Simulation summary

HSE06 + SOC predicts that n-type conduction in KHCO3 in P2_1/c has a thermopower at room temperature for a doping level of 1e+21 cm⁻³ of -19 uV/K.

DFT-HSE06 gives a chemically disordered alloy of Cr0.062Mg0.938O in Fm-3m a calculated E_gap of 3.0 eV.

r2SCAN+rVV10 predicts that Br6CaOs in C2/m has an Os-site V_zz of -36.4 ×10²¹ V/m² and an osmium electric field gradient (EFG) asymmetry parameter of 0.06.

r2SCAN+rVV10 predicts that Ba8PtN2 in C2/m has a slope of ln(magnetic moment) vs. ln(volume) of -0.76.

HSE06 + SOC gives holes in trigonal BaSi2 in P-3m1 a thermopower at 900 K for a doping level of 1e+18 cm⁻³ of -7 uV/K, a thermopower at 900 K for a doping level of 1e+19 cm⁻³ of -7 uV/K, a thermopower at 900 K for a doping level of 1e+20 cm⁻³ of -7 uV/K and a thermopower at 900 K for a doping level of 1e+21 cm⁻³ of -2 uV/K.

r2SCAN+rVV10 with HSE06 band edges predicts that Cl_{O} in C6H4N4O3Zn in P2_1/c (site 4e at 0.29 0.55 0.7, in equilibrium with the phases into which the crystal would decompose) has a defect formation energy of the +1 charge state for E_F at the valence band edge of -0.31 eV and a defect formation energy of the 0 charge state for E_F at the valence band edge of 0.95 eV.

r2SCAN with HSE06 band edges gives La_{Ba} in BaO3Zr in R-3c (in the growth that favours it most) (remark: further charges may be stable) a formation energy (E_F = E_g/2) of -1.42 eV.

HSE06 + SOC gives Ag3SbSe4 in I-42m a thermopower of the undoped material at room temperature assuming DOS-proportional scattering of -744 uV/K, a thermopower of the undoped material at 600 K assuming DOS-proportional scattering of -355 uV/K and a thermopower of the undoped material at 900 K assuming DOS-proportional scattering of -227 uV/K.

r2SCAN + SOC predicts that Fe3InSn5 in P6/mmm has an orbital moment of Fe for c-axis magnetisation of 0.073 μ_B, an orbital moment of In for c-axis magnetisation of -0.009 μ_B, a m_L(Fe) with spins along the a direction of 0.085 μ_B and a m_L(In) with spins along the a direction of -0.009 μ_B.

DFT-r2SCAN predicts that N3NpSr in C2/m has a ΔE_hull of 22 meV/atom.

DFT-r2SCAN predicts that the amorphous Ti0.8Ca0.2O1.8/GaN interface (remark: a learned potential made the glass) has an insulator density of 3.295 g cm⁻³ and an insulator's high-frequency relative permittivity ε_∞ of 4.265.

r2SCAN + SOC predicts that Cl6SnV in P-31c has a V orbital magnetic moment (spin quantization axis along [0.36 0 1]) of -0.026 μ_B.

DFT-r2SCAN predicts that Ir2NW3 in P4_132 has an Ir-site V_zz of 3.64 ×10²¹ V/m², an iridium electric field gradient (EFG) asymmetry parameter of 0.00, an absolute value of the nuclear quadrupole coupling constant of iridium of 71.8 MHz and an Ir NQR frequency ν_NQR (highest line) of 35.9 MHz.

DFT-r2SCAN gives BiF9K3Na2 in P-3m1 a formation energy of -2.7 eV/atom.

DFT-r2SCAN gives Rh2CoAl in Fm-3m a ΔE_hull of 37 meV/atom, a total DOS at the Fermi energy of 0.41 per eV per atom and a bare linear specific-heat coefficient γ_b of 3.88 mJ/(mol K²).

r2SCAN+rVV10 predicts that AcCs3Np2Te6 in C2/m has a mean atoms-in-molecules (AIM) basin volume for Cs of 41.1 Å3, a mean atoms-in-molecules (AIM) basin volume for Ac of 27.7 Å3, a mean atoms-in-molecules (AIM) basin volume for Np of 24.6 Å3 and a mean atoms-in-molecules (AIM) basin volume for Te of 51.6 Å3.

r2SCAN with HSE06 band edges gives interstitial H in Hg2P2O7·2H2O in P-1 a 0–0 transition energy for hole capture starting from charge state 0 of 2.93 eV, a relaxation energy for hole capture in charge state 0 of 1.26 eV, a mean phonon energy E_ph for capture of a hole by the 0 charge state of 63 meV, a classical activation energy for non-radiative capture of a hole by the defect with charge 0 of 0.56 eV, a photoluminescence peak energy for radiative recombination of a valence-band hole with the defect in charge state 0 of 1.68 eV and a free-to-bound emission linewidth at room temperature (hole capture in charge state 0) of 0.72 eV.

r2SCAN+rVV10 predicts that HgTe3Zn2 in Cc has a root-mean-square displacement of tellurium atoms along a at 298 K of 0.117 angstrom, a b-axis RMS displacement of Te at 298 K of 0.116 angstrom and a u_rms,∥c(Te, 298 K) of 0.118 angstrom.

HSE06 + SOC predicts that electrons in Bi3AsS3 in P21/m has a largest ratio of power factor to scattering time at 600 K with a thermopower of at least 100 μV/K in magnitude of 19 ×10¹⁰ W/(m K² s).

DFT-r2SCAN predicts that FeIr2Si in P4/mmm has a Si-site V_zz of -1.37 ×10²¹ V/m².

As measured, NiSbSc (F-43m) has a band gap of 0.38 eV (Arrhenius fit of resistivity). GW (G₀W₀@r2SCAN) predicts that half-Heusler NiSbSc has a calculated lowest direct bandgap of 1.45 eV, a bandgap calculated with spin–orbit coupling (SOC) of 0.43 eV and a calculated smallest direct gap including spin–orbit coupling (SOC) of 1.42 eV.

DFT-HSE06 gives AlCaO6Te in P-31c a size of the largest magnetic moment inside any oxygen atomic sphere of 0.38 μ_B.

r2SCAN + SOC predicts that BIrNi in Fdd2 has a MAE per unit volume of 0.45 MJ/m³ and an E_MAE of 0.094 meV per magnetic atom.

DFT-r2SCAN gives PtAg2Zn3 in Cmmm a Pt-site V_zz of -2.42 ×10²¹ V/m² and a platinum electric field gradient (EFG) asymmetry parameter of 0.66.

DFT-r2SCAN gives Ba2Pt6ZnSi in R-3m a Pt-site V_zz of 25.2 ×10²¹ V/m² and a platinum electric field gradient (EFG) asymmetry parameter of 0.97.

DFT-r2SCAN gives monoclinic Ga2S3 in Cc a √⟨u²⟩ per Cartesian component for Ga at 298 K of 0.098 angstrom and a √⟨u²⟩ per Cartesian component for S at 298 K of 0.103 angstrom.

DFT-r2SCAN gives IrNiS4V in Imma an absolute value of the nuclear quadrupole coupling constant of iridium of 138 MHz and an Ir NQR frequency ν_NQR (highest line) of 69.0 MHz.

r2SCAN+U gives CoO8V3 in P1 a conduction-band effective mass at 5° from the a axis of 2.4 m₀, an electron m* at 21° relative to [1−11] of 6.0 m₀ and an electron m* at 18° relative to [1−1−1] of 15 m₀.

r2SCAN + SOC predicts that Fe4Rh2Pd5 in C2/m has a m_orb(Rh) for M ∥ b of 0.063 μ_B and a Rh orbital magnetic moment (spin quantization axis along [0.58 0 1]) of 0.067 μ_B.

r2SCAN with HSE06 band edges predicts that interstitial Cu in Sb2O3 in Pccn (in the growth that favours it most) has a defect formation energy of the +1 charge state for E_F at the valence band edge of -0.22 eV.

GW (G₀W₀@r2SCAN) predicts that AlBiHf2Pd2 in I-42d has a calculated E_gap of 0.5 eV.

r2SCAN + SOC predicts that holes in BiSb3Te3S3 in Cm (remark: The undoped crystal's own electrons and holes change the coefficient by 10 μV/K or more up to 10¹⁸ per cm³ at 300 K, up to 10¹⁹ at 600 K and up to 10¹⁹ at 900 K, and the second set's often at heavier doping and lower temperature too. Those values hang on the gap, and on giving electrons and holes the same relaxation time. r2SCAN usually makes a gap too narrow. HSE06 gives these bands a gap of 0.27 eV) has a thermopower at 600 K for a doping level of 1e+21 cm⁻³ of 73 uV/K.